RaTe (radium telluride) (space group Pm-3m, cubic) by HSEsol -> net magnetization 0.0 Bohr magnetons per atom
Mn1 Na1 Se2 (space group P3m1, trigonal) by DFT (r2SCAN) -> net magnetization 1.0 Bohr magnetons per atom
NbAs (niobium monoarsenide) (space group I41md, tetragonal) by DFT (r2SCAN) -> net magnetization 0.0 Bohr magnetons per atom
Li5CoO4 (space group C2) by DFT (r2SCAN) -> net magnetization 0.0 Bohr magnetons per atom
Li1 Os7 Pd2 (space group P-6m2, hexagonal) by DFT-PBE -> net magnetization 0.0 Bohr magnetons per atom
Be2 Co3 Si1 (space group Immm, orthorhombic) by DFT (r2SCAN) -> net magnetization 0.0 Bohr magnetons per atom
LiAg8Ti4Cl24 (space group C2/m) by r2SCAN+U+rVV10 (remark: the magnetic order is undecided) -> net magnetization 0.0 Bohr magnetons per atom
Co2 Fe1 Ga1 (space group Fm-3m, cubic) by DFT (r2SCAN) -> net magnetization 1.3 Bohr magnetons per atom [experimental value: saturation moment per atom = 1.29 μB]
Co1 Ga1 Mn2 (space group Ama2, orthorhombic) by DFT (r2SCAN) -> net magnetization 0.0 Bohr magnetons per atom [experimental value: Co1 Ga1 Mn2 (F-43m): net moment = 0.512 μB/atom (at 2 K, by magnetometry, on a single crystal)]
CaTa2S4 (space group Pnnm) by DFT (r2SCAN) -> net magnetization 0.0 Bohr magnetons per atom
SmAuBi2 (space group P4/nmm) by r2SCAN+rVV10 (remark: 4f moments left out) -> net magnetization 0.0 Bohr magnetons per atom
Ge6 La2 Pd1 (space group Cm, monoclinic) by DFT (r2SCAN) -> net magnetization 0.0 Bohr magnetons per atom
Mn1 Pb4 Te5 (space group R-3m, rhombohedral) by DFT (r2SCAN) -> net magnetization 0.0 Bohr magnetons per atom
BaCa2Br6 (space group P-31m) by r2SCAN+rVV10 -> net magnetization 0.0 Bohr magnetons per atom
Bi1 Cl1 H2 Na6 (space group Pmn21, orthorhombic) by r2SCAN+rVV10 -> net magnetization 0.0 Bohr magnetons per atom
Ag1 Ba1 Cu1 Te2 (space group P3m1, trigonal) by r2SCAN+rVV10 -> net magnetization 0.0 Bohr magnetons per atom